{"compound": "BiSbSe3", "space_group": "R3m", "method": "PBE+D3(BJ)", "atomic volume [Å³ per atom]": 27.2}
{"compound": "VNbO5", "space_group": "P2/m", "method": "PET-OMat-S (machine-learned potential)", "atomic volume [Å³ per atom]": 16.8}
{"compound": "Hf4C3N", "space_group": "R-3m", "method": "PBE", "atomic volume [Å³ per atom]": 12.4}
{"compound": "MnFeNi", "space_group": "I4mm", "method": "PBEsol", "remark": "doubtful", "atomic volume [Å³ per atom]": 10.5}
{"compound": "ordered Ge0.5Si0.5O2", "space_group": "P2_1", "method": "PBE", "atomic volume [Å³ per atom]": 15.4}
{"compound": "Sc2AlN3", "space_group": "P-3m1", "method": "PET-OMAD-S+D3(BJ) (machine-learned potential)", "atomic volume [Å³ per atom]": 10.0}
{"compound": "Te3Se", "space_group": "Im-3m", "method": "PET-OMAD-S (machine-learned potential)", "atomic volume [Å³ per atom]": 28.7}
{"compound": "Al2Cd", "space_group": "I4/mmm", "method": "PBE", "atomic volume [Å³ per atom]": 19.0}
{"compound": "L12 AlCu3", "method": "r²SCAN", "atomic volume [Å³ per atom]": 12.1}
{"compound": "ordered Mg0.5Zn0.5Br2", "space_group": "P-1", "method": "PBE+D3(BJ)", "atomic volume [Å³ per atom]": 25.8}
{"compound": "V2N", "space_group": "I4_1/amd", "method": "PBEsol", "atomic volume [Å³ per atom]": 10.4}
{"compound": "B1 YN", "method": "MACE-MPA-0+D3(BJ) (machine-learned potential)", "atomic volume [Å³ per atom]": 14.5, "experiment": "volume = 14.65 Å³/atom (diffraction)"}
{"compound": "BaFe2S3", "space_group": "Cmcm", "method": "SevenNet-l3i5 (machine-learned potential)", "atomic volume [Å³ per atom]": 20.3, "experiment": "volume = 21.70 Å³/atom (diffraction)"}
{"compound": "Ru2CoPt4Ge2Si2", "space_group": "P3m1", "method": "MACE-MPA-0 (machine-learned potential)", "atomic volume [Å³ per atom]": 15.3}
{"compound": "Co", "space_group": "Im-3m", "method": "r²SCAN", "atomic volume [Å³ per atom]": 10.9, "experiment": "Co (Fm-3m): volume = 11.17 Å³/atom (diffraction)"}
{"compound": "ordered Ba3Si0.5Ge0.5O5", "space_group": "I-42m", "method": "SevenNet-0 (machine-learned potential)", "atomic volume [Å³ per atom]": 17.7}
{"compound": "nickeline (NiAs)", "method": "MACE-MPA-0 (machine-learned potential)", "atomic volume [Å³ per atom]": 14.6, "experiment": "volume = 14.07 Å³/atom (diffraction)"}
{"compound": "AlGaP2", "space_group": "Cm", "method": "PBEsol", "atomic volume [Å³ per atom]": 20.3}
{"compound": "In4N3Br2Cl", "space_group": "Cm", "method": "PBEsol", "atomic volume [Å³ per atom]": 21.7}
{"compound": "ScAl3O6", "space_group": "Cm", "method": "LDA", "atomic volume [Å³ per atom]": 9.3}
{"compound": "AgAlCl4", "space_group": "C2/m", "method": "PBE+D3(BJ)", "atomic volume [Å³ per atom]": 22.5}
{"compound": "ordered Al0.75Ga0.25P", "space_group": "P-43m", "method": "PBEsol+D3", "atomic volume [Å³ per atom]": 20.3}
{"compound": "ordered Hf2Al0.25Ga0.75", "space_group": "P422", "method": "PBE", "atomic volume [Å³ per atom]": 20.0}
{"compound": "Nb2AlC MAX phase", "method": "MACE-MPA-0 (machine-learned potential)", "atomic volume [Å³ per atom]": 14.8}